Computed values

orthorhombic Cd2AlNO2 in Cmc2_1, orthorhombic was studied in HSE, where its calculated lowest direct bandgap equals 1.999 eV.

Within HSE06+D3(BJ), orthorhombic LaIBr2 in Cmc2_1, orthorhombic is found to have a V/N of 32.6 Å³ per atom.

Within SevenNet-l3i5 (machine-learned potential), monoclinic PbTiAlSnO6 in Pm, monoclinic is found to have an enthalpy of formation of -2.14 eV/atom.

Within GGA-PBEsol, cubic ZrFeIrIn in F-43m, cubic is found to have a V/N of 15.9 Å³ per atom.

Within HSE, cubic ordered Mg0.75Zn1.25Ge in P-43m, cubic is found to have an electronic density of states near the Fermi level (within about 0.4 eV) of 0.103 states/eV per atom and a maximum zone-centre vibrational frequency of the computational cell of 272.3 1/cm.

Within GGA-PBEsol, trigonal In2GaN2As in P3m1, trigonal ([1-100], [11-20] shear strain component = +1.5%) is found to have a lowest zone-center optical phonon frequency (negative if imaginary) of 55.37 1/cm.

Within HSE, Lu3ScS3O4 in Amm2 is found to have a calculated band gap of 2.90 eV.

Within vdW-DF3-opt1, orthorhombic BaPtTlSn2 in Imm2, orthorhombic is found to have an enthalpy of formation of -0.60 eV/atom.

Within GGA-PBEsol, monoclinic Sc2InAlN4 in Pm, monoclinic is found to have a polycrystalline shear modulus in the Voigt-Reuss-Hill approximation of 51.67 GPa, a VRH Young's modulus of 138.3 GPa, a ν_H of 0.338, a polycrystalline longitudinal sound velocity of 6.862 km s⁻¹ and a transverse elastic wave velocity in the polycrystal of 3.393 km s⁻¹.

TiNbVN3 in Cm was studied in r²SCAN, where its enthalpy of formation equals -1.38 eV/atom.

Within r²SCAN, Mg2ScSn in P4/mmm is found to have an electronic density of states near the Fermi level (within about 0.2 eV) of 0.351 states/eV per atom, a ⟨v_F⟩ of 6.808 10⁵ m/s, a Drude plasma energy ħω_p averaged over directions of 4.611 eV, an unscreened plasma energy in the basal plane of 4.740 eV, a ħω_p,c of 4.340 eV and a ⟨ρλ⟩ (orientational average) of 16.87 10⁻¹⁶ Ω m².

Zr5Al in Cmmm was studied in SOGGA11, where its enthalpy of formation equals -0.18 eV/atom.

CaCu2Sn in P4/mmm was studied in vdW-DF3-opt2, where its V/N equals 18.9 Å³ per atom.

Within GGA-PBEsol, tetragonal CdCu2Zn4 in I4/mmm, tetragonal is found to have an electronic density of states near the Fermi level (within about 0.2 eV) of 0.290 states/eV per atom.

rhombohedral Ba2AuO2Br in R-3m, rhombohedral was studied in GGA-PBEsol, where its polarization-averaged long-wavelength refractive index equals 1.982 and its birefringence (n_e − n_o) equals 0.014.

hcp Ni ([1-100], [11-20] shear strain component = +1.5%) was studied in HSE (remark: doubtful: the cell isn't fully relaxed), where its electronic density of states near the Fermi level (within about 0.2 eV) equals 0.360 states/eV per atom, its near-E_F spin polarization equals -40.70 %, its max. atomic spin moment m_s equals 0.989 μB, its elastic strain energy equals 49.11 meV per atom and its shear stress σ_s equals 11.91 GPa. Experimentally, unstrained Ni (Fm-3m) has an ordered moment of 0.62 μB (for Ni, neutron scattering).

ScPt2Cd in I-4m2 (on the lattice of ScPt2In) was studied in r²SCAN, where its electronic density of states near the Fermi level (within about 0.2 eV) equals 0.366 states/eV per atom, its ⟨v_F⟩ equals 5.784 10⁵ m/s, its Drude plasma energy ħω_p averaged over directions equals 4.652 eV, its unscreened plasma energy in the basal plane equals 4.731 eV, its ħω_p,c equals 4.488 eV and its ⟨ρλ⟩ (orientational average) equals 15.13 10⁻¹⁶ Ω m².

GaAl2As3 in I-4m2 (at 3 GPa) was studied in GGA-PBEsol, where its V/N equals 22.1 Å³ per atom.

cubic K2HfRuO6 in Fm-3m, cubic was studied in GGA-PBEsol (remark: doubtful), where its enthalpy of formation equals -2.00 eV/atom.

Within GGA-PBEsol, CsKTe in R-3m is found to have a B_0 of 12 GPa.

Within optB86b-vdW, Sc2SnO5 in Cmc21 (remark: doubtful: it includes the strain energy of another functional's geometry) is found to have an enthalpy of formation of -2.96 eV/atom.

orthorhombic GaBPSb in I2_12_12_1, orthorhombic was studied in r²SCAN, where its CBM effective mass equals 0.28 m₀.

monoclinic Sr6S5Se in C2/m, monoclinic (+0.75% isotropic strain within the (001) plane) was studied in HSE (remark: without LO-TO splitting), where its highest phonon wavenumber at q = 0 (without LO–TO splitting) equals 236 1/cm.

tetragonal ZnHfN2 in I-42d, tetragonal was studied in PET-OMat-S (machine-learned potential), where its lowest zone-center optical phonon frequency (negative if imaginary) equals 128.7 1/cm.

Within GGA-PBEsol, tetragonal Ti2MoNbRu4 in P4/mmm, tetragonal is found to have an elastic constant C33 of 285.7 GPa, an elastic constant C44 of 87.86 GPa, a ν_H of 0.364, a polycrystalline longitudinal sound velocity of 5.998 km s⁻¹, a transverse elastic wave velocity in the polycrystal of 2.776 km s⁻¹ and a Debye temperature from elastic wave velocities of 380.8 K.

Within HSE, tetragonal KGaPo2 in I4/mcm, tetragonal is found to have a calculated lowest direct bandgap of 1.228 eV.

orthorhombic ordered AlAs0.5P0.5 in C222, orthorhombic was studied in HSE, where its calculated lowest direct bandgap equals 2.150 eV.

orthorhombic CdHg3STe3 in Amm2, orthorhombic (-0.8% isotropic strain within the (001) plane) was studied in HISS, where its calculated lowest direct bandgap equals 0.478 eV.

tetragonal BaZrN2 in P4/nmm, tetragonal was studied in r²SCAN, where its calculated lowest direct bandgap equals 1.457 eV. Measurements on it find a smallest direct gap of 1.99 eV (298 K, diffuse reflectance).

Within GGA-PBEsol, CoPdCu2N in P4/mmm (-4.5% biaxial strain in the (001) plane) (remark: doubtful) is found to have an elastic strain energy of 52.77 meV per atom.

Within TASK, monoclinic NaInTe2 in C2, monoclinic is found to have a harmonic mean of the directional hole effective masses of 0.530 m₀.

Within r²SCAN, tetragonal Sr2K2NiO2Te2 in I4/mmm, tetragonal (remark: not the ground state) is found to have a ρ of 4.687 g/cm^3, an average nearest-neighbor distance of 2.693 Å, a lattice parameter along the a axis of 4.320 Å, a c of 22.76 Å and an avg. NN distance at the Te site (9 neighbors) of 3.368 Å.